Computed values

At the PET-OMat-S (machine-learned potential) level, IrRhAl2 (No. 123) (+1% biaxial strain parallel to (001)) shows a V/N of 13.7 Å^3/atom.
At the DFT-PBE level, KLi2AuO2 (No. 40) shows a total energy with respect to the I4mm-ordered phase of 160.0 meV/atom and a hole effective mass (harmonic mean over directions) of 0.789 m_0.
At the MACE-MPA-0 (machine-learned potential) level, Hf2SnSiO8 (I-4m2) (+2% biaxial strain in the (001) plane) shows a ΔE vs. the undeformed cell of 9.485 meV/atom and a ⟨σ_∥⟩ (tension positive) of 5.945 GPa.
At the MACE-MPA-0 (machine-learned potential) level, Ru4Pt2NiAl7 (No. 99) shows a lowest optical phonon frequency at Γ (imaginary shown as negative) of 48.07 cm-1.
At the DFT-PBE level, Hg2ZnTe3 (No. 44) (uniaxial [100] strain of -2.25%, laterally clamped) shows a ΔE vs. the undeformed cell of 3.453 meV/atom and a uniaxial tensile stress (negative in compression) of -1.417 GPa.
At the optB88-vdW level, BaSrTi2O6 (No. 123) (remark: doubtful: the cells may differ in a second way, such as a distortion that only some of them made, so their differences needn't come from the stated change) shows a calculated band gap of 1.77 eV. Experimentally, Ba0.5Sr0.5TiO3 (alloy, Pm-3m) has an optical gap of 3.96 eV (film).
At the DFT-r2SCAN level, SnGe9 (No. 44) shows a V/N of 24.0 Å^3/atom.
At the PET-MAD-S 1.6 (machine-learned potential) level, In2S3 (No. 44) shows a V/N of 26.6 Å^3/atom. In the lab, In2S3 (R-3c) shows a volume of 21.83 Å³/atom (diffraction).
At the DFT-PBE level, a two-dimensional crystal of PbSnBr4 shows a calculated band gap of 2.22 eV.
According to DFT-PBE, α-Fe has a density of states N(E) averaged over approximately E_F ± 0.2 eV of 0.966 states/eV per atom, an average band velocity magnitude at E_F of 3.995 10⁵ m/s, a DOS spin polarization near E_F of 46.25 %, a Voigt–Reuss–Hill shear modulus of 83.95 GPa, an E_VRH of 220.5 GPa and a C11 of 286.2 GPa. In experiments on it, the shear modulus is 81.6 GPa (293 K), the Young's modulus is 200 GPa (α) and the C11 is 234 GPa (bcc, single crystal, 298 K).
According to DFT-PBEsol, TlF (No. 216) (remark: doubtful) has a hole effective mass (harmonic mean over directions) of 1.434 m_0.
At the PET-OMat-S (machine-learned potential) level, NiAs-type FeO (under uniaxial strain of +1.5% in the [11-20] direction) (remark: doubtful: it relaxed to a cell whose proportions differ from the given one's by over 8%) shows a V/N of 10.8 Å^3/atom. In experiments on unstrained FeO (R-3m), the volume is 10.04 Å³/atom (12 K, diffraction).
At the DFT-PBEsol level, Mg4Se3Te (No. 8) (+3% biaxial strain parallel to (001)) shows a ΔE vs. the undeformed cell of 8.393 meV/atom and a ⟨σ_∥⟩ (tension positive) of 1.596 GPa.
According to MACE-MPA-0 (machine-learned potential), NiPt3Si4 (No. 6) (-2.4% biaxial strain parallel to (001)) has a ΔE vs. the undeformed cell of 13.55 meV/atom and a ⟨σ_∥⟩ (tension positive) of -6.440 GPa.
According to DFT-PBE, schreibersite (Fe3P) has a ρ of 7.373 g cm⁻³, an avg. NN distance r_NN of 2.264 angstrom, a lattice parameter a of 9.044 angstrom, a unit-cell parameter c of 4.373 angstrom and an average first-shell bond length around the Fe site of 2.566 angstrom. As measured, it has a density of 7.21 g/cm³ (X-ray) and a = 9.104, c = 4.463 Å (tetragonal Ni3P-type, powder, 300 K, X-ray diffraction).
According to DFT-PBEsol, Al5GaP6 (P31m) has a V/N of 20.4 Å^3/atom.
According to DFT-PBEsol, B2 YZn has a density of states N(E) averaged over approximately E_F ± 0.2 eV of 1.142 states/eV per atom, an average band velocity magnitude at E_F of 2.914 10⁵ m/s and a melting temperature T_m of 1326 K. Experimentally, YZn (Pm-3m) has a melting point of 1378 K (differential thermal analysis).
According to DFT-PBE, L12 MnNi3 (Pm-3m) (+1% uniaxial strain along [111]) has a V/N of 11.4 Å^3/atom. Experimentally, unstrained MnNi3 (Pm-3m) has a volume of 11.60 Å³/atom (diffraction).
According to DFT-PBEsol, GaB3As3Sb (No. 25) (remark: doubtful: the gap is so narrow that the bands may be inverted) has a hole effective mass (harmonic mean over directions) of 0.199 m_0.
At the DFT-r2SCAN level, Ca3Mn2O5 (No. 71) shows a largest atomic spin magnetic moment of 3.520 μB.
According to DFT-PBE, Ta3Ru2Al3 (Pmm2) has an E_f of -0.32 eV/atom.
At the DFT-r2SCAN level, Hf2ZrSnO8 (No. 25) shows a V/N of 11.3 Å^3/atom.
At the DFT-r2SCAN level, CoAl (R-3m) shows a density of states N(E) averaged over approximately E_F ± 0.2 eV of 0.771 states/eV per atom, an average band velocity magnitude at E_F of 3.292 10⁵ m/s, a DOS spin polarization near E_F of -62.46 % and a largest atomic spin magnetic moment of 1.163 μB.
According to PET-OMat-S (machine-learned potential), Ni3Sn2Sb2 (No. 8) has a Voigt–Reuss–Hill shear modulus of 41.61 GPa and an E_VRH of 109.4 GPa.
At the PET-OMat-S (machine-learned potential) level, antiperovskite Ni3InN shows an E_f of -0.10 eV/atom.
According to DFT-PBE, Ga3Al (I4/mmm) (at 16 GPa) has a (V − V_0)/V_0 of -16.80 %.
According to DFT-r2SCAN, LiBiCl6 (No. 148) has a calculated min. direct gap of 0.961 eV.
At the AM05 level, MgZnSi2N4 (No. 7) (at 20 GPa) shows an average electron effective mass of 0.40 m_0.
At the PET-MAD-S 1.6 (machine-learned potential) level, PbHgSSe (No. 156) shows an E_f of -0.35 eV/atom.
At the r2SCAN+SOC level, SnO2 (No. 137) shows a V/N of 11.4 Å^3/atom. As measured, SnO2 (P42/mnm) has a volume of 11.92 Å³/atom (diffraction).
According to DFT-PBE, Zn2SSe (No. 156) (remark: without LO-TO splitting) has a maximum zone-center phonon frequency (no LO-TO splitting) of 285 cm-1.
At the DFT-PBE level, HfCoSi (No. 216) (with the lattice vectors of VCoSi) (remark: doubtful) shows a magnetization M of 0.00 Bohr magnetons per atom.